First-principles data

N12 gives ZrHf2N (space group Immm, #71) a volume per atom of 17.1 Å3/atom. DFT (LDA) gives ZnCuAg2 (space group C2/m, #12) a density of states within about 0.2 eV of the Fermi energy of 0.250 states/eV per atom and a ⟨vF⟩ of 11.66 10⁵ m/s. vdW-DF2 predicts that CdV2Te4 (space group C2/m) has a magnetization M of 0.57 μB/atom. OFR2 predicts that Sn2Si2Ge (space group R3m, #160) (-1.6% strain applied along the [0001] axis) has a density of states within about 0.2 eV of the Fermi energy of 0.032 states/eV per atom. DFT (PBEsol) predicts that TaLuS4 (space group P2/c, #13) (remark: doubtful) has a relative permittivity εr (electronic contribution, averaged over directions) of 11.33 and a direction-averaged n(0) of 3.366. DFT (r2SCAN) predicts that B4NAs3 (space group Pmm2, #25) (remark: without LO-TO splitting) has a highest phonon wavenumber at q = 0 (without LO–TO splitting) of 871 cm⁻¹. PET-OMAD-S (machine-learned potential) predicts that Mg4K2Cs2SbAs3 (space group I4mm, #107) (+1.5% (001) biaxial strain) (remark: without LO-TO splitting) has a highest phonon wavenumber at q = 0 (without LO–TO splitting) of 295 cm⁻¹. HSE03 gives NiAs-type CuSn (-2.4% (10-10) biaxial strain) a volume per atom of 18.6 Å3/atom. In experiments on unstrained CuSn (P63/mmc), the volume is 19.33 Å³/atom (diffraction). DFT (r2SCAN) predicts that RbSr2TaO5 (space group Immm) (remark: without LO-TO splitting) has a highest phonon wavenumber at q = 0 (without LO–TO splitting) of 707 cm⁻¹. hybrid DFT (HSE06) predicts that K2Mg2Si2O7 (space group P-31m) (at 3 GPa) has a cell length a of 5.047 angstrom, a lattice parameter c of 6.544 angstrom, a theoretical density of 3.392 g cm⁻³, an average distance from each atom to its closest neighbor of 1.870 angstrom, a minimum distance from K to its nearest neighbors of 2.718 angstrom and a longest K–X distance (X = first-shell neighbor) of 3.367 angstrom. DFT (PBEsol) predicts that RhV (space group P2/m, #10) has a θD^el of 467.1 K. DFT (r2SCAN) gives MgK2H4 (space group I4/mmm, #139) a lowest zone-center optical phonon frequency (negative if imaginary) of 114.9 cm⁻¹. DFT (r2SCAN) gives Pd2Ti3Zr (space group Amm2, #38) a density of states within about 0.4 eV of the Fermi energy of 0.723 states/eV per atom, a frequency of the highest optical mode at Γ in the computed cell of 289.9 cm⁻¹ and an alloy formation enthalpy from the I4/mmm parent compounds Zr2Pd and Ti2Pd of 29.15 meV/atom. hybrid DFT (HSE06) predicts that Cu5S4Te (space group R3m, #160) has a ΔHf of -0.07 eV atom⁻¹. HSE06@PBE gives elpasolite Cs2NaYBr6 (space group Fm-3m) a calculated band gap Eg of 5.62 eV. DFT (PBEsol) gives BiScNa2S4 (space group P2/m, #10) a ΔHf of -1.28 eV atom⁻¹. CAM-B3LYP gives wolframite-type NbInO4 ([100]–[010] shear strain: +1.5%) (remark: without LO-TO splitting) a highest phonon wavenumber at q = 0 (without LO–TO splitting) of 839 cm⁻¹. Experimentally, unstrained NbInO4 (P2/c) has a highest zone-centre phonon of 817 cm⁻¹ (powder, Raman spectroscopy). DFT (PBEsol) gives alpha-Ta ([111] axis strained by +2.4%, remaining dimensions unchanged) a resistivity–mean free path product in the basal plane of 4.229 10⁻¹⁶ Ω m², a c-axis resistivity scaling figure of merit (ρ0λ) of 4.153 10⁻¹⁶ Ω m², an E_strain of 9.128 meV/atom and a uniaxial normal stress (compression negative) of 6.724 GPa. DFT (LDA) predicts that Y2Ga (space group I4/mcm) has a density of states within about 0.2 eV of the Fermi energy of 1.519 states/eV per atom. DFT (r2SCAN) gives Al2AgZr (space group P4/mmm, #123) (at the lattice parameters of ZrCuAl2) an ab-plane electron-phonon resistivity at 300 K of 12.25 μΩ-cm, a c-axis ρe-ph at 300 K of 8.974 μΩ-cm, an electron-phonon coupling strength λ of 0.228 and a 300 K electron mean free path of 14.37 nm. r2SCAN+rVV10 gives orthorhombic Sb2Se3 a lowest zone-center optical phonon frequency (negative if imaginary) of 17.95 cm⁻¹. DSH+SOC gives LuMoO4Cl (space group P-1) (+2% biaxial strain in the (001) plane, other dimensions held) a calculated band gap Eg of 5.33 eV. r2SCAN+rVV10 predicts that Sn6SSeTe4 (space group P3m1, #156) has a ΔHf of -0.33 eV atom⁻¹. LDA (VWN) gives Ru2WSi (space group P4/mmm, #123) a calculated band gap Eg of 0.00 eV. DFT (r2SCAN) predicts that In3Al2P2As3 (space group R3m) has a ΔHf of -0.46 eV atom⁻¹. rMS-RPBEl predicts that Rh3CuLi2S6 (space group R-3, #148) (remark: doubtful: the cell and its end members may not have kept one structure) has an alloy formation enthalpy from the P-3m1 parent compounds LiRhS2 and CuRhS2 of 4.784 meV/atom. DFT (LDA) gives Ag2La2Mg2Si3Ge (space group C2, #5) a volume per atom of 19.7 Å3/atom. SevenNet-l3i5 (machine-learned potential) gives ZnNi2TiLa (space group I-4m2, #119) a ΔHf of -0.39 eV atom⁻¹. WC predicts that BeLi2Si (space group F-43m, #216) has a calculated band gap Eg of 0.33 eV. TASK gives HgCs2ClBr3 (space group Immm, #71) an effective mass of electrons of 0.65 m_0. DFT (PBEsol) predicts that Al6P5As (space group C222, #21) (at a pressure of 2 GPa) has a volume per atom of 20.4 Å3/atom. LC-ωPBE gives BiCa2IO6 (space group R3, #146) a lowest zone-center optical phonon frequency (negative if imaginary) of 96.69 cm⁻¹.